Ir2Th (#227); DFT (r2SCAN); enthalpy of formation: -0.9 eV per atom [experiment: formation enthalpy = -234 kJ/mol (high-temperature direct synthesis calorimetry)]
C10H11N3O2S (#9); r²SCAN+rVV10; occupation n_2p per N atom: 3.6; occupied N 2p band center relative to the valence band maximum: -5.40 eV; occupation n_3p per S atom: 3.9; occupied S 3p band center relative to the valence band maximum: -2.82 eV
Sn2CdBeAs4 (#121); r²SCAN+rVV10; Bader volume averaged over Be sites: 2.7 Å3; Bader volume averaged over Cd sites: 22.5 Å3; Bader volume averaged over Sn sites: 24.5 Å3; Bader volume averaged over As sites: 30.9 Å3
NiNb2Te2Se4 (#12); r²SCAN+rVV10; magnitude of the Nb quadrupole coupling constant: 21.9 MHz; highest Nb NQR frequency: 3.40 MHz; Te-site Vzz: -14.6 ×10²¹ V/m²; asymmetry parameter of the electric field gradient at Te: 0.62